With PBE, we obtain for C₂NaNdO₆ (Pmc2₁, No. 26) an enthalpy of formation of -2.11 eV per atom.
With r2SCAN, we obtain for Ni2Zn2Ge (I4/mmm) a D_calc of 8.67 g/cm³, an E_compound − E_competing phases of 88 meV/atom, an E_coh per atom of 3.37 eV per atom and a DOS at the Fermi level of 0.40 per eV per atom.
Calculations on Bi₃Cl₂F₃O₂ (P-1, No. 2) with r²SCAN+rVV10 yield an enthalpy of formation of -1.92 eV per atom.
Calculations on CuInGeSe4 (I-4) with HSE06+D3 yield a net magnetic moment μ of 0.00 μ_B/atom.
Calculations on RbMn4As3 (P4/mmm) with r²SCAN+rVV10 yield a net magnetic moment μ of 0.00 μ_B/atom.
Calculations on MoO₆Sb₂ (Fmm2, No. 42) with r²SCANh yield a V/N of 14.4 A^3/atom. Experiment gives MoO6Sb2 (P-1) a volume of 14.04 Å³/atom (diffraction).
Calculations on V3GeN (Cmcm) with r2SCAN yield a V/N of 11.7 A^3/atom.
Calculations on cubic perovskite Cl₃MnTl with r²SCAN+U+rVV10 yield a lowest optical phonon frequency at Γ of 27 cm⁻¹ and a maximum phonon frequency ω_max at the Gamma point (no NAC) of 271 cm⁻¹.
With r2SCAN, we obtain for Fe₂Mn₅S₈ (P-42m, No. 111) a maximum magnetic moment on an individual atom of 4.13 μ_B, a magnetisation μ0M of 0.55 T and an E(lowest non-FM order) − E(FM) of -293.8 meV per magnetic atom.
With r²SCAN+D3, we obtain for CCl₂Nb₂ (R-3m, No. 166) an enthalpy of formation of -1.22 eV per atom.
With r2SCAN, we obtain for AsBiCs₂Pb (C2/m, No. 12) a D_calc of 5.36 g/cm³ and an E_coh per atom of 2.28 eV per atom.
Calculations on BaBr₃Li (P2₁, No. 4) with BEEF-vdW yield an enthalpy of formation of -2.01 eV per atom.
With r2SCAN, we obtain for L12 YPt3 (Pm-3m) a V/N of 17.2 A^3/atom. In the lab, YPt3 (Pm-3m) shows a volume of 16.84 Å³/atom (diffraction).
With r2SCAN, we obtain for As₂CuO₆ (C2/m, No. 12) a net magnetic moment μ of 0.00 μ_B/atom.
With r2SCAN, we obtain for BeFeSi (P4/nmm, No. 129) a calculated smallest direct band-gap energy Eg,dir of 0.30 eV.
Calculations on AuC₄Cs₃ (I4/mmm, No. 139) with HSE06 yield an enthalpy of formation of 0.27 eV per atom.
Calculations on GeKS₅Ta (P-1, No. 2) with r²SCAN+rVV10 yield a calculated bandgap of 1.10 eV.
With r2SCAN, we obtain for Au₄GdMg₄ (I4/mmm, No. 139) an enthalpy of formation of -0.60 eV per atom.
With HSE06, we obtain for AgK₂NbS₄ (Fddd, No. 70) a calculated bandgap of 3.06 eV.
With r2SCAN, we obtain for covellite CuS (P6₃/mmc, No. 194) a D_calc of 4.73 g/cm³, an E_compound − E_competing phases of 8 meV/atom, an E_coh per atom of 3.71 eV per atom and a DOS at the Fermi level of 0.28 per eV per atom. Experiment gives it a density of 4.6 g/cm³ (hexagonal, 298 K) and a cohesive energy of 668 kJ/mol (heats of formation).
Calculations on MoO₉PSi₂ (Ccc2, No. 37) with r²SCAN+U yield a calculated bandgap of 2.22 eV.
Calculations on C₃NiU₂ (P4/nmm, No. 129) with r2SCAN yield a D_calc of 12.41 g/cm³, an E_compound − E_competing phases of 54 meV/atom, an E_coh per atom of 6.61 eV per atom and a DOS at the Fermi level of 0.62 per eV per atom.
With HSE06, we obtain for AgN₂NaO₄ (C2/m, No. 12) a calculated smallest direct band-gap energy Eg,dir of 3.38 eV.
With r2SCAN, we obtain for GdHfTa3C5 (R3m) a maximum magnetic moment on an individual atom of 6.91 μ_B, a magnetisation μ0M of 0.00 T, an absolute spin polarisation at the Fermi level of 0.0 % and an E(lowest non-FM order) − E(FM) of -1 meV per magnetic atom.